{"formula": "fcc Pt", "observed": "shear modulus = 61 GPa (fcc), Young's modulus = 170 GPa (fcc, 293 K), C11 = 346.7 GPa (cubic, single crystal), C12 = 250.7 GPa (fcc, 298 K), C44 = 76.5 GPa (fcc), Poisson's ratio = 0.39 (fcc, 293 K)", "xc": "SevenNet-l3i5 (machine-learned potential)", "modulus of rigidity (Hill average) [GPa]": 56.76, "VRH-averaged elastic modulus E [GPa]": 158.2, "C11 [GPa]": 295.2, "C12 [GPa]": 224.1, "C44 [GPa]": 77.66, "Voigt-Reuss-Hill Poisson ratio ν_VRH": 0.394}
{"formula": "GaAlBAs3", "sg": "P3m1", "xc": "PBE", "modulus of rigidity (Hill average) [GPa]": 48.54, "VRH-averaged elastic modulus E [GPa]": 119.8, "C11 [GPa]": 135.7, "C12 [GPa]": 40.14, "C13 [GPa]": 36.24}
{"formula": "W2TiCN2", "sg": "Amm2", "xc": "PET-OMat-S (machine-learned potential)", "modulus of rigidity (Hill average) [GPa]": 192.7, "VRH-averaged elastic modulus E [GPa]": 481.3, "Voigt-Reuss-Hill Poisson ratio ν_VRH": 0.249, "v_L (polycrystal) [km/s]": 6.861, "transverse acoustic velocity v_T in polycrystalline form [km/s]": 3.967, "Debye characteristic temperature from elastic data [K]": 602.6}
{"formula": "ScCu2AlO4", "sg": "P-3m1", "xc": "PBEsol", "modulus of rigidity (Hill average) [GPa]": 56.46, "VRH-averaged elastic modulus E [GPa]": 151.5, "C11 [GPa]": 230.8, "C12 [GPa]": 79.23, "C13 [GPa]": 108.1}
{"formula": "Zn3CdS3Se", "sg": "P3m1", "xc": "PET-OMat-S (machine-learned potential)", "modulus of rigidity (Hill average) [GPa]": 26.01, "VRH-averaged elastic modulus E [GPa]": 68.28, "C11 [GPa]": 94.73, "C12 [GPa]": 45.55, "C13 [GPa]": 37.11, "C33 [GPa]": 119.0}
{"formula": "GeSn5N8", "sg": "Pm", "xc": "SevenNet-0 (machine-learned potential)", "modulus of rigidity (Hill average) [GPa]": 35.08, "VRH-averaged elastic modulus E [GPa]": 94.26, "Voigt-Reuss-Hill Poisson ratio ν_VRH": 0.344, "estimated Vickers hardness (empirical correlation) [GPa]": 5.297, "v_L (polycrystal) [km/s]": 5.144, "transverse acoustic velocity v_T in polycrystalline form [km/s]": 2.511}
{"formula": "cubic SnMg2", "observed": "shear modulus = 34.2 GPa (Voigt average from measured stiffnesses), C11 = 82.4 GPa (sound velocities), C12 = 20.8 GPa (sound velocities), C44 = 36.6 GPa (sound velocities)", "xc": "WC", "modulus of rigidity (Hill average) [GPa]": 28.55, "VRH-averaged elastic modulus E [GPa]": 70.50, "C11 [GPa]": 77.15, "C12 [GPa]": 27.80, "C44 [GPa]": 31.48, "Voigt-Reuss-Hill Poisson ratio ν_VRH": 0.234}
{"formula": "Na2Rb2PBr", "sg": "P4mm", "xc": "LDA", "modulus of rigidity (Hill average) [GPa]": 8.83, "VRH-averaged elastic modulus E [GPa]": 23.22, "C11 [GPa]": 42.23, "C12 [GPa]": 3.60, "C13 [GPa]": 16.63, "C33 [GPa]": 30.04}
{"formula": "Mg4HfSiO8", "sg": "F-43m", "xc": "MACE-MPA-0+D3(BJ) (machine-learned potential)", "modulus of rigidity (Hill average) [GPa]": 72.16, "VRH-averaged elastic modulus E [GPa]": 187.8, "C11 [GPa]": 241.0, "C12 [GPa]": 115.4, "C44 [GPa]": 79.17, "Voigt-Reuss-Hill Poisson ratio ν_VRH": 0.301}
{"formula": "Hf3Sr2BaO9", "sg": "P-3m1", "xc": "SevenNet-0 (machine-learned potential)", "modulus of rigidity (Hill average) [GPa]": 94.31, "VRH-averaged elastic modulus E [GPa]": 237.8, "C11 [GPa]": 288.7, "C12 [GPa]": 100.4, "C13 [GPa]": 108.9, "C33 [GPa]": 275.6}
{"formula": "SnCsF3", "sg": "Pm-3m", "xc": "PET-OMat-S (machine-learned potential)", "modulus of rigidity (Hill average) [GPa]": 17.00, "VRH-averaged elastic modulus E [GPa]": 44.84, "C11 [GPa]": 74.41, "C12 [GPa]": 24.69, "C44 [GPa]": 13.12, "Voigt-Reuss-Hill Poisson ratio ν_VRH": 0.319}
{"formula": "PtPd2IrSi4", "sg": "Pm", "xc": "MACE-MPA-0 (machine-learned potential)", "modulus of rigidity (Hill average) [GPa]": 72.03, "VRH-averaged elastic modulus E [GPa]": 189.1}
{"formula": "Mg2SSe", "sg": "P3m1", "xc": "PET-OMat-S (machine-learned potential)", "modulus of rigidity (Hill average) [GPa]": 16.33, "VRH-averaged elastic modulus E [GPa]": 44.10, "C11 [GPa]": 74.14, "C12 [GPa]": 43.00, "C13 [GPa]": 34.16, "C33 [GPa]": 73.08}
{"formula": "Al2CS", "sg": "P3m1", "xc": "PET-OMAD-S (machine-learned potential)", "modulus of rigidity (Hill average) [GPa]": 60.39, "VRH-averaged elastic modulus E [GPa]": 150.2, "C11 [GPa]": 218.2, "C12 [GPa]": 71.79, "C13 [GPa]": 36.38, "C33 [GPa]": 169.2}
{"formula": "Ta2NaLiO6", "sg": "R3", "xc": "SevenNet-l3i5 (machine-learned potential)", "modulus of rigidity (Hill average) [GPa]": 65.08, "VRH-averaged elastic modulus E [GPa]": 161.5, "C11 [GPa]": 194.2, "C12 [GPa]": 45.70, "C13 [GPa]": 63.30, "C33 [GPa]": 203.9}
{"formula": "GeSi4C5", "sg": "R3m", "xc": "PET-OMAD-S (machine-learned potential)", "modulus of rigidity (Hill average) [GPa]": 168.1, "VRH-averaged elastic modulus E [GPa]": 396.5, "C11 [GPa]": 451.8, "C12 [GPa]": 108.3, "C13 [GPa]": 56.99, "C33 [GPa]": 507.9}
{"formula": "VTiC2", "sg": "P4/mmm", "xc": "PET-OMat-S (machine-learned potential)", "modulus of rigidity (Hill average) [GPa]": 194.0, "VRH-averaged elastic modulus E [GPa]": 472.7, "C11 [GPa]": 528.0, "C12 [GPa]": 175.7, "C13 [GPa]": 130.9, "C33 [GPa]": 587.6}
{"formula": "AlInCdO4", "sg": "R3m", "xc": "SevenNet-0 (machine-learned potential)", "modulus of rigidity (Hill average) [GPa]": 34.88, "VRH-averaged elastic modulus E [GPa]": 96.93, "C11 [GPa]": 191.5, "C12 [GPa]": 110.0, "C13 [GPa]": 119.7, "C33 [GPa]": 246.4}
{"formula": "MnFePt", "sg": "Fmm2", "xc": "MACE-MPA-0 (machine-learned potential)", "modulus of rigidity (Hill average) [GPa]": 70.08, "VRH-averaged elastic modulus E [GPa]": 177.2, "largest normal-mode wavenumber at the simulation cell's Brillouin-zone center [cm^-1]": 210.8, "Voigt-Reuss-Hill Poisson ratio ν_VRH": 0.264, "v_L (polycrystal) [km/s]": 4.225, "transverse acoustic velocity v_T in polycrystalline form [km/s]": 2.392}
{"formula": "B2NP", "sg": "P-6m2", "case": "lattice fixed to that of B2NAs", "xc": "LDA", "remark": "doubtful", "modulus of rigidity (Hill average) [GPa]": 24.99, "VRH-averaged elastic modulus E [GPa]": 66.94, "C11 [GPa]": 253.1, "C12 [GPa]": 231.7, "C13 [GPa]": -10.41, "C33 [GPa]": 39.75}
{"formula": "ZnCu7", "sg": "P2/m", "xc": "GFN1-xTB (tight binding)", "modulus of rigidity (Hill average) [GPa]": 8.60, "VRH-averaged elastic modulus E [GPa]": 24.45}
{"formula": "SnZrSr2O6", "sg": "Amm2", "xc": "MACE-MPA-0 (machine-learned potential)", "modulus of rigidity (Hill average) [GPa]": 52.53, "VRH-averaged elastic modulus E [GPa]": 139.4, "Voigt-Reuss-Hill Poisson ratio ν_VRH": 0.327, "v_L (polycrystal) [km/s]": 6.056, "transverse acoustic velocity v_T in polycrystalline form [km/s]": 3.071, "Debye characteristic temperature from elastic data [K]": 421.8}
{"formula": "Al3LuO6", "sg": "R3", "xc": "MACE-MPA-0 (machine-learned potential)", "modulus of rigidity (Hill average) [GPa]": 101.2, "VRH-averaged elastic modulus E [GPa]": 258.2, "C11 [GPa]": 368.8, "C12 [GPa]": 161.2, "C13 [GPa]": 97.53, "C33 [GPa]": 303.0}
{"formula": "ZrTiMoN3", "sg": "P3m1", "xc": "MACE-MPA-0 (machine-learned potential)", "modulus of rigidity (Hill average) [GPa]": 98.46, "VRH-averaged elastic modulus E [GPa]": 260.0, "C11 [GPa]": 355.0, "C12 [GPa]": 169.8, "C13 [GPa]": 193.0, "C33 [GPa]": 346.6}